## TiAlW4 (space group Cmme), 2 + 2 superlattice
EAM (force field) results
compression modulus: 176 GPa

## ordered Zr₀.₅Ti₀.₅Cl₄ (space group No. 3), 1 + 1 superlattice
MACE-MPA-0+D3(BJ) (machine-learned potential) results
compression modulus: 15 GPa

## RuPtNi2Si2Ge2 (space group Pm), 1 + 1 superlattice
revPBE results
remark: doubtful: it relaxed to a cell whose proportions differ from the given one's by over 8%
density of electronic states g(E) within roughly 0.4 eV on either side of the Fermi level: 0.365 states/eV per atom

## NbCr2RuC2 (space group P4mm)
DFT (PBE) results
density of electronic states g(E) within roughly 0.4 eV on either side of the Fermi level: 0.720 states/eV per atom
spin polarization near the Fermi level: -12.78 %
largest atomic spin magnetic moment: 0.419 μB

## Zr₂N (space group No. 136)
DFT (PBEsol) results
theoretical density: 6.917 g cm⁻³
mean NN distance: 2.249 Å
unit-cell parameter a: 5.367 Å
c-axis lattice parameter: 3.274 Å
mean interatomic distance between zirconium and its 3 nearest neighbouring atoms: 2.251 Å

## MgZnSSe (space group No. 6), 2 + 2 superlattice
HSE06@PBE results
computed VBM–CBM gap: 2.93 eV

## TiSe₂, 2D sheet, two layers, parallel, Se over Ti
PBE+D3(BJ) results
work function φ: 5.31 eV

## CrFeCN (space group P3m1), 2 + 2 superlattice
BLYP results
density of electronic states g(E) within roughly 0.4 eV on either side of the Fermi level: 0.726 states/eV per atom
spin polarization near the Fermi level: 0.24 %
largest atomic spin magnetic moment: 2.162 μB

## ZrSnSe2S2 (space group P3m1), 4 + 4 superlattice
RPBE results
remark: doubtful: the gap is so narrow that the bands may be inverted
harmonic average of the effective mass of holes over crystal directions: 0.264 m₀

## HfSn₃S₈ (space group No. 8)
r²SCAN+rVV10 results
harmonic average of the effective mass of holes over crystal directions: 0.604 m₀

## bulk Janus 3R-MoSSe
DFT-LDA results
volume per atom: 18.0 Å³ per atom

## hexagonal FeNiGe
DFT (PBE) results
computed VBM–CBM gap: 0.00 eV

## CoRhNi₂Cu₂ (space group No. 25), 2 + 2 superlattice
DFT (PBE) results
volume per atom: 11.9 Å³ per atom

## Ir
r2SCAN meta-GGA results
volume per atom: 14.3 Å³ per atom
expt.: volume 14.15 Å³/atom (diffraction)

## SnSSe, 2D sheet, two layers, turned 180°, Se over S
r²SCAN+D3(BJ) results
remark: doubtful
E_vac − E_VBM: 6.59 eV

## Ta₄MoWCo₂ (space group No. 129), 2 + 2 superlattice
DFT (PBE) results
theoretical density: 14.72 g cm⁻³
mean NN distance: 2.738 Å
unit-cell parameter a: 4.472 Å
c-axis lattice parameter: 12.65 Å
mean interatomic distance between molybdenum and its 8 nearest neighbouring atoms: 2.736 Å
mean interatomic distance between tungsten and its 8 nearest neighbouring atoms: 2.742 Å

## TaNbAsP (space group No. 44)
DFT (PBE) results
computed VBM–CBM gap: 0.00 eV

## ordered BaTe₀.₂₅Se₀.₇₅ (space group No. 221)
DFT (PBE) results
harmonic average of the effective mass of holes over crystal directions: 0.428 m₀

## TiS (space group No. 63)
DFT (PBEsol) results
theoretical density: 4.654 g cm⁻³
mean NN distance: 2.448 Å
unit-cell parameter a: 3.204 Å
cell parameter along the b axis: 5.556 Å
c-axis lattice parameter: 6.408 Å
mean interatomic distance between sulfur and its 6 nearest neighbouring atoms: 2.448 Å
expt.: TiS (P63/mmc): density 4.46 g/cm³

## GeSSe, sheet, two layers, turned 180°, S over Se
r²SCAN+D3(BJ) results
remark: doubtful: the smearing may have much effect on the result
E_vac − E_VBM: 5.72 eV

## HfZrTi2Si2Ge2 (space group Pm), 2 + 2 superlattice
DFT (PBEsol) results
E_form: -0.82 eV atom⁻¹

## GeS₂ (space group No. 72)
MACE-MPA-0+D3(BJ) (machine-learned potential) results
volume per atom: 25.3 Å³ per atom
expt.: GeS2 (I-42d): volume 22.88 Å³/atom (diffraction)

## Ni4SiGe3 (space group Pm)
DFT-LDA results
density of electronic states g(E) within roughly 0.4 eV on either side of the Fermi level: 0.329 states/eV per atom

## La₂AlGaO₆ (space group No. 123), 1 + 1 superlattice
PBE+D3(BJ) results
remark: doubtful
harmonic average of the effective mass of holes over crystal directions: 0.858 m₀